Formula  Symmetry  System  Functional  Remark  Result  lab value
LiCd2GaS4  I-4  ε_biax = +3% in the (001) plane  mBEEF  -  hole effective mass (harmonic mean over directions) 0.621 m0  -
Ba3As2S8  P-3m1  -  HLE16  doubtful  hole effective mass (harmonic mean over directions) 0.990 m0  -
ZnN6  C2  ε_biax = +1.6% in the (010) plane  r2SCAN  -  hole effective mass (harmonic mean over directions) 1.763 m0; strain energy Es 0.237 meV atom⁻¹; mean in-plane stress (negative in compression) 0.522 GPa  -
C32H22Br2O2  P-1  at 2 GPa  SCAN  doubtful  hole effective mass (harmonic mean over directions) 1.094 m0  -
BaAl2Sn2O8  P-3  -  PBEsol  doubtful  hole effective mass (harmonic mean over directions) 7.148 m0  -
Cd5PbS3Se3  P3m1  cell parameters taken from Cd5HgS3Se3  r2SCAN  -  hole effective mass (harmonic mean over directions) 1.823 m0  -
SrTaNO2  Pmc2_1  ε_[010] = -2%, uniaxial  r2SCAN  doubtful  hole effective mass (harmonic mean over directions) 0.763 m0  -
SrAg2GeS2Se2  P2_12_12  -  r2SCAN  -  hole effective mass (harmonic mean over directions) 0.421 m0; relative energy vs. C2 ordering 0.526 meV atom⁻¹  -
carbon diselenide  Pnma  -  PBEsol  -  hole effective mass (harmonic mean over directions) 1.103 m0  -
diindium pentatelluride  Cmc2_1  -  r²SCAN+rVV10  doubtful: two programs disagree under rev-vdW-DF2  hole effective mass (harmonic mean over directions) 0.382 m0  -
CsKNa2Zn4P4  I4mm  -  PBEsol  doubtful  hole effective mass (harmonic mean over directions) 0.463 m0  -
ZnHfO3  R-3  -  r2SCAN  doubtful  hole effective mass (harmonic mean over directions) 1.556 m0  -
SrMgLa2O5  Immm  -  rSCAN  -  hole effective mass (harmonic mean over directions) 1.551 m0  -
C2Br6Zn  P2_1/c  at a pressure of 2 GPa  r²SCAN+rVV10  -  hole effective mass (harmonic mean over directions) 1.099 m0  -
C3H5NTe2  P-1  -  rev-vdW-DF2  doubtful  hole effective mass (harmonic mean over directions) 2.186 m0  -
RbNaAg2Se2  C2/m  -  PBEsol  -  hole effective mass (harmonic mean over directions) 1.050 m0; polycrystalline shear modulus in the Voigt-Reuss-Hill approximation 5.86 GPa; VRH Young's modulus 14.65 GPa; Poisson's ratio (Voigt–Reuss–Hill average) 0.249; speed of sound (longitudinal, polycrystalline) 2.071 km/s  -
Sr10N4SeS3  P1  ε_biax = -2% in the (010) plane  MS0  -  hole effective mass (harmonic mean over directions) 1.963 m0  -
Li3CrH6  C2/m  -  vdW-DF2  doubtful  hole effective mass (harmonic mean over directions) 6.475 m0  -
CFC-12  Fdd2  at a pressure of 1 GPa  PBEsol+D3  doubtful  hole effective mass (harmonic mean over directions) 7.944 m0  -
H2CdF4  C2/m  at a pressure of 7.5 GPa  TASK  doubtful  hole effective mass (harmonic mean over directions) 2.794 m0  -
lutetia  Cmcm  -  PBEsol  -  hole effective mass (harmonic mean over directions) 1.083 m0  -
Mg2Cd2S3Se  Cmm2  -  LDA  -  hole effective mass (harmonic mean over directions) 0.429 m0  -
KBaP  F-43m  ε_biax = -2.4% in the (110) plane  rSCAN  doubtful  hole effective mass (harmonic mean over directions) 1.282 m0  -
Na2AlH5  P4/mmm  -  PBEsol  -  hole effective mass (harmonic mean over directions) 0.897 m0; polycrystalline shear modulus in the Voigt-Reuss-Hill approximation 8.51 GPa; VRH Young's modulus 22.90 GPa; c11 51.78 GPa; c12 0.96 GPa  -
Cs2SiS3  C2/m  uniaxial [100] strain of +3%, laterally clamped  EV93  doubtful  hole effective mass (harmonic mean over directions) 3.045 m0  -
Sr3Bi2Se6  R-3m  +2.4% uniaxial strain along [1-100], other dimensions held  r²SCAN+D3(BJ)  -  hole effective mass (harmonic mean over directions) 0.797 m0; strain energy Es 4.082 meV atom⁻¹; uniaxial stress σ (positive in tension) 1.884 GPa  -
MgSn4S5  I4/m  -  PBEsol  -  hole effective mass (harmonic mean over directions) 0.235 m0  -
selenium monosulfide  P1  ε_biax = +1% in the (001) plane  LDA  doubtful  hole effective mass (harmonic mean over directions) 0.857 m0  -
Ba8Sn3GeP8  P1  -1.6% biaxial strain in the (001) plane  PBEsol  -  hole effective mass (harmonic mean over directions) 0.503 m0; strain energy Es 4.146 meV atom⁻¹; mean in-plane stress (negative in compression) -1.368 GPa  -
3R-molybdenum diselenide  -  ε_[0001] = +1%, uniaxial  HLE17  -  hole effective mass (harmonic mean over directions) 1.171 m0  MoSe2 (P63/mmc): hole mass 0.6 m_e (monolayer, 80 K, micro-ARPES)
Pb6SiS8  F-43m  -  PBEsol  -  hole effective mass (harmonic mean over directions) 1.081 m0  -
C10H24Cu2N4O8  P-1  at a pressure of 1 GPa  r²SCAN+D3(BJ)  not the ground state; doubtful: two programs disagree under rVV10  hole effective mass (harmonic mean over directions) 3.008 m0; highest spin magnetic moment among all atomic sites 0.640 μB  -